Calculated properties

C5H3ClN2O2 (space group P1) (under an applied pressure of 4 GPa) was studied in DFT (LDA), where its calculated smallest direct gap equals 2.025 eV.
Within PET-OMat-S (machine-learned potential), Zn2IrSc3 (space group I4/mmm) (I4/mmm chemical order, 67% hetero-pairs) is found to have a volume of 18.0 Å³/atom.
TaTi2Mo13 (space group P4/mmm) was studied in PET-MAD-S 1.6 (machine-learned potential) (remark: without LO-TO splitting), where its highest zone-center phonon equals 265 cm-1.
Cu3Au5 (space group P4/mmm) was studied in EAM (force field), where its elastic constant C44 equals 60.84 GPa, its Poisson's ratio (Hill average) equals 0.384, its longitudinal speed of sound in a polycrystal equals 3.393 km/s, its transverse speed of sound in a polycrystal equals 1.473 km/s and its elastic Debye temperature equals 200.6 K.
Ga4AlAs3Sb2 (space group Imm2) (at 0.5 GPa) was studied in DFT-r2SCAN, where its hole mass (harmonic mean over directions) equals 0.117 m_e.
Hf9Ni11 (space group I4/m) (at 6 GPa) was studied in r2SCAN+SOC, where its density of states within about 0.4 eV of the Fermi level equals 0.591 states/eV per atom.
CsMnNiCl6 (space group P312) was studied in MACE-MPA-0 (machine-learned potential), where its formation energy equals -1.22 eV/atom.
ZnSc2CSn (space group P4/mmm) was studied in DFT-PBEsol, where its density of states within about 0.2 eV of the Fermi level equals 0.204 states/eV per atom, its shear modulus (Hill average) equals 75.78 GPa, its Young's modulus (Hill average) equals 184.4 GPa, its elastic constant C11 equals 220.6 GPa, its elastic constant C12 equals 34.50 GPa and its elastic constant C13 equals 69.22 GPa.
Within rVV10, C10H8BrN3O2 (space group P2_1/m) (under biaxial strain of +1% in the (001) plane) is found to have an energy relative to the unstrained cell of 0.224 meV/atom and a mean in-plane stress, positive in tension of 0.314 GPa.
Within DFT-HSE06, In6Zr (space group Fm-3m) is found to have a volume of 25.0 Å³/atom.
Within DFT-r2SCAN, Hf4NiGaN2 (space group P-6m2) is found to have a density of states within about 0.2 eV of the Fermi level of 0.609 states/eV per atom.
Within DFT-r2SCAN, AlO (space group Imm2) (under biaxial strain of -1% in the (010) plane) is found to have a calculated band gap of 2.48 eV.
C4H10N2O4 (space group P2_12_12_1) was studied in SCAN+rVV10, where its volume equals 7.5 Å³/atom. In the lab, it shows a volume of 8.11 Å³/atom (diffraction).
Within DFT-r2SCAN, LaSO (space group Cmce) (-3.6% biaxial strain in the (010) plane, other dimensions held) is found to have a mean distance to the nearest neighbour of 2.253 Å, a shortest distance from S to its first shell of neighbours of 2.068 Å and a longest distance from S to its first shell of neighbours of 2.068 Å.
C18H12N4 (space group P-1) (+3% biaxial (001) strain at constant perpendicular cell length) was studied in HSE06+D3 (remark: doubtful), where its electron effective mass equals 1.61 m_e.
ZnHg5S3Se3 (space group P3m1) was studied in DFT-HSE06, where its calculated band gap equals 0.24 eV.
IrBaSiO6 (space group P312) was studied in r2SCAN+rVV10, where its magnetic moment equals 0.33 μB/atom.
AlCdPt6 (space group P4/mmm) was studied in PET-OMat-S (machine-learned potential), where its formation energy equals -0.44 eV/atom.
Within DFT-HSE06, MoNbC2 (space group P-6m2) is found to have a density of states within about 0.2 eV of the Fermi level of 0.381 states/eV per atom, a mean Fermi velocity of 4.512 10⁵ m/s, a shear modulus (Hill average) of 178.8 GPa, a Young's modulus (Hill average) of 456.1 GPa, an elastic constant C11 of 554.6 GPa and an elastic constant C12 of 248.0 GPa.
Within r2SCAN+SOC, SnIn3Cu8 (space group R3m) is found to have a formation energy of 0.00 eV/atom.
Al2Ga4N5P (space group Cm) was studied in r2SCAN0, where its calculated smallest direct gap equals 1.988 eV and its median energy of the optical transitions equals 8.831 eV.
Within PET-MAD-S 1.6 (machine-learned potential), Ga2ZnAg (space group Cmcm) is found to have a formation energy of 0.09 eV/atom.
Ti3SbO2 (space group P-3m1) (under an applied pressure of 9 GPa) was studied in optB88-vdW, where its density of states within about 0.2 eV of the Fermi level equals 0.807 states/eV per atom.
Within DFT-PBEsol, AlSc4SiNO8 (space group P2_1/c) is found to have a mean distance from the Sc site to its first shell of neighbours of 2.178 Å.